Calculated properties

| Compound | Space group | System | Theory | Remark | Result | experimental value |
|---|---|---|---|---|---|---|
| zinc-blende aluminium antimonide | - | - | HSEsol | - | calculated least direct gap 2.37 eV; calculated band gap with spin-orbit coupling 1.45 eV; density 4.29 g/cm³; energy above competing phases -262 meV/atom | smallest direct gap = 2.22 eV, band gap = 1.58 eV (sphalerite, 300 K, indirect), density = 4.26 g/cm³ (cubic, 298 K) |
| AlMgO4Sc | R3m | - | r2SCAN meta-GGA | - | magnetic moment 0.00 μB/atom | - |
| Ge2O48PdSi21 | C2 | - | r2SCAN meta-GGA | - | bulk modulus 36 GPa | - |
| AgBi3Te5 | P3m1 | - | HSE06 hybrid DFT | - | calculated least direct gap 0.58 eV; calculated band gap with spin-orbit coupling 0.00 eV | - |
| Ba3SnO4 | P21/c | - | r2SCAN meta-GGA | - | volume 21.3 Å³/atom | - |
| SSb2Sn2Te4 | P-3m1 | - | HSE06+D3 | - | volume 28.9 Å³/atom | - |
| S2Sc2Se | Fddd | - | r2SCAN meta-GGA | - | bulk modulus 59 GPa | - |
| elpasolite-type F6GaH8N2Na | - | - | HSE06 hybrid DFT | - | calculated band gap 8.52 eV | - |
| In2SbSe | P4/mmm | (110) face | r²SCAN+rVV10 | - | work function 4.42 eV | - |
| Al2Cu2STe3 | C2 | - | r²SCAN+rVV10 | - | electrons' distance to the next band at their edge 0.67 eV; holes' least distance to the next band, among the states near their edge 0.13 eV; hole mass in the lightest direction 0.24 mₑ; hole mass in the heaviest direction 2.44 mₑ; distance from the holes' edge to the other spin's 0.00 eV; holes' distance to the next band at their edge 0.20 eV | - |
| NdRh3B2 | P6/mmm | - | r²SCAN+rVV10 | - | elongation of the equilibrium shape 1; flatness of the equilibrium shape 1.22; share of the equilibrium shape on its main form of face 32 %; mean surface energy of the equilibrium shape 2.10 J/m²; formation energy of a 5 nm particle -0.512 eV per atom; sphericity of the equilibrium shape 0.96 | - |
| Ti3AuO | Pm-3m | - | GGA-PBEsol | the magnetic order is undecided | largest atomic moment 0.18 μB; magnetisation 0.15 T; size of the spin polarisation at Fermi level 8 %; lead of parallel spins over the best other order 2 meV per magnetic atom | - |